Computed values

- TiMo in Pm3̄m: DFT-PBEsol density of states within about 0.2 eV of the Fermi level 1.685 states/eV per atom, mean Fermi velocity 4.243 10⁵ m/s, Drude plasma energy (mean over directions) 8.665 eV, resistivity times mean free path, ρλ (mean over directions) 3.642 10⁻¹⁶ Ω m²
- Ti₂VC₃ in I4/mmm: LDA (VWN) density of states within about 0.2 eV of the Fermi level 0.353 states/eV per atom
- NiAs-type PtSn, biaxial ε∥ = -2.4%, (0001) plane: DFT-PBE density of states within about 0.2 eV of the Fermi level 0.377 states/eV per atom, mean Fermi velocity 9.135 10⁵ m/s, energy relative to the unstrained cell 18.20 meV/atom, mean in-plane stress, positive in tension -5.879 GPa
- K2S in Fm-3m: DFT-PBEsol bulk modulus 20 GPa
- PtAg₂ in P3̄m1: DFT-r2SCAN resistivity times mean free path, ρλ (in the basal plane) 7.935 10⁻¹⁶ Ω m², resistivity times mean free path, ρλ (along c) 15.50 10⁻¹⁶ Ω m²
- HfTi₂NbN₄ in P6̄m2: DFT-PBEsol lowest optical phonon at the zone centre (negative if imaginary) 96.00 cm⁻¹, resistivity from phonons at 300 K (in the basal plane) 84.92 μΩ cm, resistivity from phonons at 300 K (along c) 15.51 μΩ cm, electron-phonon coupling constant λ 0.535, electrons' mean free path at 300 K 3.952 nm
- Ge: DFT-PBEsol bulk modulus 67 GPa [experimental value: bulk modulus 75 GPa (diamond, 300 K)]
- Ti in P6/mmm: DFT-PBEsol resistivity times mean free path, ρλ (mean over directions) 13.52 10⁻¹⁶ Ω m², resistivity times mean free path, ρλ (in the basal plane) 13.12 10⁻¹⁶ Ω m², resistivity times mean free path, ρλ (along c) 14.39 10⁻¹⁶ Ω m², Poisson's ratio (Hill average) 0.273, longitudinal speed of sound in a polycrystal 6.529 km/s, transverse speed of sound in a polycrystal 3.650 km/s [experimental value: Ti (P63/mmc): Poisson's ratio 0.32 (polycrystal, 295 K), longitudinal speed of sound 6070 m/s (298 K), transverse speed of sound 3.12 km/s (commercially pure)]
- C in R3̄m, biaxially strained by -3% in the (0001) plane, cell otherwise fixed: GFN1-xTB (tight binding) energy relative to the unstrained cell 78.86 meV/atom, mean in-plane stress, positive in tension -51.98 GPa
- InAlP2 in P3m1: DFT (LDA) mean electron mass 0.34 electron masses
- ScAlN₂ in P4/mmm: GW (G0W0 from PBEsol) computed smallest direct gap 1.837 eV
- GaBAs₂ in P4̄m2: DFT-PBEsol (remark: without LO-TO splitting) top optical phonon 606 cm⁻¹